DFT results

Li2MgSiSe4 (space group I-4, tetragonal) was studied in PET-MAD-S 1.6 (machine-learned potential) (remark: without LO-TO splitting), where its highest Γ-point phonon frequency equals 416 cm-1. Within DFT (PBEsol), Cs2Na2CdP2 (space group R-3m, rhombohedral) (remark: without LO-TO splitting) is found to have a highest Γ-point phonon frequency of 355 cm-1. Within DFT (r2SCAN), Ti2Se (space group P63/mmc) (on the lattice of Ti2S) (remark: without LO-TO splitting) is found to have a highest Γ-point phonon frequency of 383 cm-1. Within r2SCAN+D3(BJ), Ag2ZrCl6 (space group R-3, rhombohedral) (+2% biaxial strain parallel to (0001)) (remark: without LO-TO splitting) is found to have a highest Γ-point phonon frequency of 325 cm-1. YVO4 (space group I41/amd) was studied in DFT (r2SCAN) (remark: without LO-TO splitting), where its highest Γ-point phonon frequency equals 916 cm-1. When it is measured, the highest zone-centre phonon is 891 cm⁻¹ (powder, FT-Raman). LaAgGaIn (space group F-43m) was studied in MACE-MPA-0 (machine-learned potential) (remark: without LO-TO splitting), where its highest Γ-point phonon frequency equals 125 cm-1. Within DFT (r2SCAN), FePSe (space group Pmn21, orthorhombic) (remark: without LO-TO splitting) is found to have a highest Γ-point phonon frequency of 409 cm-1. Within DFT (r2SCAN), K2TlInBr4 (space group P2/m, monoclinic) (remark: without LO-TO splitting) is found to have a highest Γ-point phonon frequency of 129 cm-1. ZnSiSb2 (space group I-42d) (+1% biaxial strain in the (100) plane) was studied in SevenNet-0+D3(BJ) (machine-learned potential) (remark: without LO-TO splitting), where its highest Γ-point phonon frequency equals 320 cm-1. BaLa (space group P-3m1, trigonal) was studied in HSE03+SOC (remark: without LO-TO splitting), where its highest Γ-point phonon frequency equals 102 cm-1. InGa2BSb4 (space group R3m, rhombohedral) was studied in MACE-MPA-0 (machine-learned potential) (remark: without LO-TO splitting), where its highest Γ-point phonon frequency equals 452 cm-1. Within DFT (PBEsol), Mg2AuAg (space group P4/mmm) (remark: without LO-TO splitting) is found to have a highest Γ-point phonon frequency of 265 cm-1.